First-principles data

1. MgTiZr (space group Cmcm): r²SCAN (remark: The state that began with all its spins parallel has lost its moments, and lies 5.9 meV per spin above this order in r2SCAN, which is far less than parallel spins do in the model. So its spins don't follow the model, and none of these values can be relied on) AFM–PM transition temperature T_N 111 K
2. AsCsMn (space group P4/nmm): r²SCAN AFM–PM transition temperature T_N 318 K, mean-field ordering temperature 906 K, Θ_CW -1680 K, magnon energy bandwidth 101 meV, largest spin-wave velocity 31 km/s, slowest magnon speed 9.5 km/s
3. 6H-MnO3Sr: r²SCAN AFM–PM transition temperature T_N 171 K, mean-field ordering temperature 290 K, magnon energy bandwidth 70 meV, largest spin-wave velocity 12 km/s [experiment: Néel temperature = 235 K (by magnetic susceptibility)]
4. FFeO (space group Pmn2_1): r²SCAN AFM–PM transition temperature T_N 404 K, mean-field ordering temperature 889 K [experiment: FFeO (rutile, P42/mnm): Néel temperature = 315 K (approximate, Mössbauer)]
5. AlMnO8W2 (space group P-1): r²SCAN AFM–PM transition temperature T_N 97 K, slowest magnon speed 1.4 km/s
6. Cl8FeNa6 (space group Fm-3m): r2SCAN+U AFM–PM transition temperature T_N 0.38 K, mean-field ordering temperature 0.82 K, magnon energy bandwidth 0.19 meV, largest spin-wave velocity 0.16 km/s, slowest magnon speed 0.01 km/s
7. Nb6MnRh (space group Pm-3): r²SCAN AFM–PM transition temperature T_N 178 K, mean-field ordering temperature 348 K, Θ_CW -284 K
8. Bi3MnO7 (space group Pm): r²SCAN AFM–PM transition temperature T_N 43 K, mean-field ordering temperature 67 K, Θ_CW -4.7 K, magnon energy bandwidth 17 meV
9. CoGaHf2 (space group P2_1/m): r²SCAN (remark: The state that began with all its spins parallel has lost its moments, and lies 20 meV per spin above this order in r2SCAN, which is far less than parallel spins do in the model. So its spins don't follow the model, and none of these values can be relied on) AFM–PM transition temperature T_N 101 K, Θ_CW -239 K
10. SbSc2Y (space group Cmcm): r²SCAN AFM–PM transition temperature T_N 182 K, mean-field ordering temperature 341 K, magnon energy bandwidth 333 meV
11. FeLaSi (space group P4/nmm): r²SCAN AFM–PM transition temperature T_N 393 K, mean-field ordering temperature 542 K, Θ_CW -176 K, largest spin-wave velocity 100 km/s, slowest magnon speed 35 km/s
12. Ni2IrCu (space group P4/mmm): r²SCAN AFM–PM transition temperature T_N 340 K
13. CeLi2NiO4 (space group I-4m2): r²SCAN AFM–PM transition temperature T_N 171 K
14. Cr4RuIr3 (space group I4/mmm): r²SCAN AFM–PM transition temperature T_N 696 K, mean-field ordering temperature 1040 K
15. Ti2VZn (space group P4/mmm): r²SCAN AFM–PM transition temperature T_N 309 K, mean-field ordering temperature 614 K, Θ_CW -329 K, magnon energy bandwidth 287 meV, largest spin-wave velocity 35 km/s
16. FeMo2 (space group I4/mcm): r²SCAN AFM–PM transition temperature T_N 203 K, mean-field ordering temperature 251 K, Θ_CW 93 K, largest spin-wave velocity 47 km/s, slowest magnon speed 33 km/s
17. CoCuGaTi (space group F-43m): r²SCAN AFM–PM transition temperature T_N 135 K, mean-field ordering temperature 175 K, largest spin-wave velocity 80 km/s, slowest magnon speed 51 km/s
18. GeNi2Se3 (space group Imm2): r²SCAN AFM–PM transition temperature T_N 32 K, mean-field ordering temperature 68 K, magnon energy bandwidth 130 meV
19. Al3Ge2MnZr3 (space group P-62m): r²SCAN AFM–PM transition temperature T_N 224 K, mean-field ordering temperature 493 K, magnon energy bandwidth 281 meV, largest spin-wave velocity 160 km/s
20. CoCuPtTi (space group Pmmm): r²SCAN (remark: The state that began with all its spins parallel has lost its moments, and lies 12 meV per spin above this order in r2SCAN, which is far less than parallel spins do in the model. So its spins don't follow the model, and none of these values can be relied on) AFM–PM transition temperature T_N 182 K, mean-field ordering temperature 235 K, slowest magnon speed 23 km/s
21. MnGeS3 (space group P21/c): r²SCAN AFM–PM transition temperature T_N 24 K
22. MnPt3Si4Y2 (space group P-4m2): r²SCAN AFM–PM transition temperature T_N 378 K, mean-field ordering temperature 578 K, Θ_CW -142 K, largest spin-wave velocity 47 km/s, slowest magnon speed 25 km/s
23. LuMn4Al8 (space group I4/mmm): r²SCAN (remark: With all its spins parallel, the crystal lies 31 meV per spin above this order in r2SCAN, which is far less than in the model. So its spins don't follow the model, and none of these values can be relied on) AFM–PM transition temperature T_N 770 K, slowest magnon speed 56 km/s
24. IrNiPtRh (space group P4mm): r²SCAN AFM–PM transition temperature T_N 129 K, mean-field ordering temperature 157 K, Θ_CW 9.7 K, magnon energy bandwidth 202 meV